DFT results

According to PBE, LiRh3 (space group Imm2) (+1.6% biaxial strain in the (100) plane, other dimensions held) has a density of states within about 0.2 eV of the Fermi level of 0.942 states/eV per atom, a mean Fermi velocity of 3.882 10⁵ m/s and a mean in-plane stress, positive in tension of 6.097 GPa.
At the PBEsol level, Cd2ZnS2Se (space group Imm2, #44) (-1.2% axial strain in the [010] direction) (remark: doubtful) shows a static dielectric constant of 10.1.
According to r2SCAN, sodium octafluoroprotactinate(V) (space group I4/mmm, #139) has a volume of 13.3 Å³ per atom. In the lab, it shows a volume of 13.38 Å³/atom (100 K, diffraction).
According to LDA, alpha-lithium aluminum oxide (biaxial ε∥ = +1%, (11-20) plane) has an energy relative to the unstrained cell of 1.526 meV/atom and a mean in-plane stress, positive in tension of 3.605 GPa.
According to PBE, rutile hafnia has a calculated smallest direct gap of 3.952 eV. Measurements on HfO2 (monoclinic, P21/c) find a smallest direct gap of 5.61 eV (powder, 300 K, diffuse reflectance).
At the PBE+D3(BJ)+SOC level, rubidium tin bromide (space group Pm-3m, #221) (biaxial ε∥ = -1%, (111) plane) (remark: doubtful: the gap is so narrow that the bands may be inverted) shows a hole mass (harmonic mean over directions) of 0.041 m_e.
At the PBE+SOC level, a 2D form of gallium(II) sulfide shows a calculated band gap of 2.56 eV.
According to optB88-vdW, FeAu4 (space group R-3m, #166) has a density of states within about 0.2 eV of the Fermi level of 0.602 states/eV per atom, a spin polarisation near the Fermi level of -53.45 % and a largest spin moment on one atom of 2.938 μB.